- trigonal Zn3Mg3S5Se (P3m1): PET-OMAD-S (machine-learned potential) V/N 17.0 Å³/atom
- cubic GaReZn4 (F-43m): PBE V/N 14.5 Å³/atom
- trigonal GaInBSb3 (P3m1): PET-OMAD-S (machine-learned potential) V/N 26.5 Å³/atom
- orthorhombic Sn2Ag3Au3 (Pmm2): PBEsol V/N 18.8 Å³/atom
- merenskyite (PdTe2), +2.4% biaxial strain parallel to (0001): r2SCAN V/N 25.6 Å³/atom; vs experiment: unstrained PdTe2 (P-3m1): volume 23.90 Å³/atom (113 K, diffraction)
- tetragonal NiMg2 (I4/mcm): MACE-MPA-0 (machine-learned potential) V/N 17.4 Å³/atom; vs experiment: NiMg2 (P6222): volume 17.25 Å³/atom (diffraction)
- Rb5Cl4I (P4/mmm): PBE V/N 39.4 Å³/atom
- rhombohedral SnCu2GeO6 (R3): PBEsol V/N 10.3 Å³/atom
- hexagonal AlYO3: PBE V/N 12.1 Å³/atom; vs experiment: volume 12.34 Å³/atom (diffraction)
- hexagonal NbLiNCl (P-6m2): PET-OMat-S (machine-learned potential) V/N 13.6 Å³/atom
- tetragonal Nb2ZrN3 (I4/mmm): MACE-MPA-0 (machine-learned potential) V/N 11.5 Å³/atom
- orthorhombic Ti2PbBaO6 (Amm2), +1.5% biaxial strain parallel to (001): PBE V/N 13.4 Å³/atom
- orthorhombic RuSrO3 (Imma): PET-OMat-S (machine-learned potential) V/N 12.4 Å³/atom; vs experiment: RuSrO3 (Pnma): volume 12.08 Å³/atom (diffraction)
- NaCl-type GdN: r2SCAN V/N 15.4 Å³/atom; vs experiment: volume 15.62 Å³/atom (diffraction)
- CuPt-ordered InGaAs2: PBE V/N 26.9 Å³/atom
- beta-TaNO: r2SCAN V/N 10.7 Å³/atom; vs experiment: volume 10.76 Å³/atom (diffraction)